First-principles data

rev-vdW-DF2 gives PtNi4Cu5 [P4/mmm] a largest single-site spin moment (m_max) of 0.263 μB. MACE-MPA-0 (machine-learned potential) predicts that Ga2NAs [R3m, no. 160] (+1.5% axial strain in the [1-100] direction) has a strain energy of 0.878 meV/atom and a σ (uniaxial, tension positive) of 1.087 GPa. SevenNet-0 (machine-learned potential) predicts that layered LiCoO2 has a lowest Γ-point phonon frequency excluding acoustic modes (imaginary reported as negative) of 187.9 1/cm. MACE-MPA-0 (machine-learned potential) gives FeVO4 [Cmmm] (remark: not the ground state) a V/N of 11 Å³/atom. Experiment gives FeVO4 (Cmcm) a volume of 11.86 Å³/atom (diffraction). WC gives Sc4AlN5 [R-3m] (-2.4% uniaxial strain along [0001]) a calculated band gap E_g of 0.0 eV. DFT-PBEsol predicts that Ba2ZrTiO6 [Pmm2, no. 25] (+1.6% axial strain in the [100] direction) has a distance from oxygen to the furthest atom in its first coordination sphere of 2.113 Å and an average Poisson strain of -0.378 %. CHGNet 0.3.0 (machine-learned potential) gives SrCaFe2O6 [P4/mmm] a V/N of 12 Å³/atom. DFT-PBE predicts that FePtNi6 [Pmm2, no. 25] (under biaxial strain of -1.5% in the (001) plane) has an a-axis length of 4.078 Å, a unit cell dimension b of 5.040 Å, a c-axis length of 4.476 Å, a D_calc of 10.88 g/cm^3, a nearest-neighbor distance averaged over all atoms of 2.488 Å and a distance from platinum to the closest atom in its first coordination shell of 2.520 Å. SevenNet-0+D3(BJ) (machine-learned potential) predicts that Ga2TeSe [P-6m2] (-2.4% uniaxial strain along [11-20]) has a strain energy of 2.407 meV/atom and a σ (uniaxial, tension positive) of -1.200 GPa. PBEsol+D3(BJ) predicts that a free-standing 2D crystal of Ga4TeSeS2 (in-plane strain: +2%, biaxial) has a m_e* of 0.19 m_0. DFT-PBE gives KLaCrO4 [I4mm, no. 107] (remark: doubtful) a D(E) averaged from about 0.4 eV below to about 0.4 eV above E_F of 0.455 states/eV per atom and a spin polarisation of the electronic states near the Fermi level of 99.05 %. PET-OMat-S (machine-learned potential) gives CuNi7C2 [P4/mmm, no. 123] an incompressibility of 200 GPa.